[PET-OMat-S (machine-learned potential)] TiRuIrAl in P4mm, #99, under uniaxial strain of +1% in the [110] direction: wavenumber of the lowest-lying optical phonon at the Brillouin zone centre (negative if imaginary) = 134.2 1/cm
[PBEsol] Ta4Nb3C7 in R3m, #160, (0001) biaxial strain, ε = +1%: cell volume per atom = 11 Å³ per atom
[MACE-MPA-0 (machine-learned potential)] FeCoNi in P3m1, #156: incompressibility = 163 GPa; vs experiment: FeCoNi (alloy, Fm-3m): bulk modulus = 177 GPa (from single-crystal sound velocities)
[mBJ] Sc2Ga2AlN5 in C2/m, #12: hole effective mass (harmonic mean over directions) = 0.701 m_e
[rev-vdW-DF2] hexagonal GST-225, +5.4% shear deformation between [11-20] and [0001] (remark: doubtful: the k-points may have missed a band edge, or a crossing of bands): calculated E_gap = 0.2 eV; vs experiment: unstrained Ge2Sb2Te5 (hexagonal, P-3m1): optical gap = 0.5 eV
[PBE+D3(BJ)] BiTeCl in P63mc (remark: without LO-TO splitting): highest phonon wavenumber at q = 0 (without LO–TO splitting) = 194 1/cm
[PBEsol] Nb2V2CN3 in Cm, #8, under uniaxial strain of -1% in the [001] direction: density of electronic states g(E) within roughly 0.2 eV on either side of the Fermi level = 0.456 states/eV per atom
[LAK] rock-salt VN in Fm-3m: density of electronic states g(E) within roughly 0.2 eV on either side of the Fermi level = 0.827 states/eV per atom, mean Fermi speed = 4.296 10⁵ m/s